ScGaN2 [R-3m, No. 166], at 16 GPa
functional: DFT-PBEsol
volume per atom: 9.7 A^3/atom

La2SbP [P4/mmm, No. 123]
functional: DFT-PBE
volume per atom: 31.5 A^3/atom

anatase TiO2
functional: GFN1-xTB (tight binding)
volume per atom: 10.2 A^3/atom
measured: volume = 11.17 Å³/atom (diffraction)

Lu [P63/mmc, No. 194]
functional: DFT-r2SCAN
volume per atom: 29.0 A^3/atom
measured: volume = 29.69 Å³/atom (diffraction)